| Compound | Symmetry | Case | Functional | Mean atomic volume [A^3/atom] | experiment |
|---|---|---|---|---|---|
| TiMoN | P21/c | - | PET-OMAD-S (machine-learned potential) | 12 | - |
| Al2B4N5As | P3m1 | - | PBE+D3(BJ) | 11 | - |
| Nb2WTiO8 | Pm | - | MACE-MPA-0 (machine-learned potential) | 12 | - |
| Ti3Pd3GeSi2 | P-62m | -2.4% biaxial strain in the (0001) plane | PBE | 15 | - |
| Cu6TeSe5 | P3m1 | - | PBE | 21 | - |
| 211 MAX phase vanadium aluminum carbide | - | - | r²SCAN | 12 | - |
| cesium silver indium chloride double perovskite | Fm-3m | - | PBEsol | 28 | volume = 28.68 Å³/atom (213 K, diffraction) |
| ordered Sc0.5Ga0.5N | C2/m | - | PET-MAD-S 1.6 (machine-learned potential) | 10 | - |
| PdCoOS | R3m | -2% biaxial strain in the (11-20) plane | PBEsol | 12 | - |
| delta-vanadium nitride | - | - | LDA | 8 | volume = 8.79 Å³/atom (diffraction) |
| beta-gallium(III) selenide | - | -0.75% biaxial strain in the (001) plane | PET-MAD-S 1.6 (machine-learned potential) | 25 | unstrained Ga2Se3 (Cc): volume = 24.56 Å³/atom (diffraction) |
| ordered Si0.5Ge0.5 | P3m1 | - | PBE | 22 | - |
| SiC (silicon carbide) | P3m1 | +0.75% biaxial strain in the (0001) plane | EDIP (force field) | 10 | unstrained SiC (R3m): volume = 10.35 Å³/atom (diffraction) |
| TaWS2Se2 | C2/m | - | LDA | 19 | - |
| ordered WSi0.5Ge0.5O4 | Pm | - | PBE | 10 | - |
| Ag2CuSn | P-6m2 | - | PET-MAD-S 1.6 (machine-learned potential) | 18 | - |
| Ba2LaSbO6 | C2/m | - | PET-OMat-S (machine-learned potential) | 17 | - |
| GaAg | Pm-3m | - | r²SCAN | 17 | volume = 15.94 Å³/atom (diffraction) |
| TeSe2 | P43212 | +2% biaxial strain in the (110) plane | PBE | 33 | - |
| HgCd2SeTe2 | I-4m2 | - | PET-OMat-S (machine-learned potential) | 34 | - |
| B3AlP4 | P-4m2 | - | MACE-MPA-0 (machine-learned potential) | 13 | - |
| Ru6PdNiSi4 | Pm | - | PET-OMat-S (machine-learned potential) | 13 | - |
| PtNi3Si4 | R3 | at 12 GPa | PET-OMAD-S (machine-learned potential) | 11 | - |
| SnGe13 | Cm | - | SevenNet-l3i5 (machine-learned potential) | 24 | - |
| V2N (divanadium nitride) | R-3m | - | PET-MAD-S 1.6 (machine-learned potential) | 10 | - |
| YRu3Si2 | P6/mmm | - | revPBE | 16 | - |
| HfTi3Si4 | Pmmm | -0.75% uniaxial strain along [001] | PBEsol | 15 | - |
| MgAg2 | Cmcm | - | EAM (force field) | 19 | - |
| In6AlBN2P6 | Imm2 | +0.75% uniaxial strain along [010] | PET-OMAD-S+D3(BJ) (machine-learned potential) | 20 | - |
| GeSSe | C2/m | - | PBE+D3(BJ) | 21 | - |
| ScIn3C3 | P63/mmc | - | PBE | 16 | - |
| K3BaSe2I | P4/mmm | - | PBEsol | 42 | - |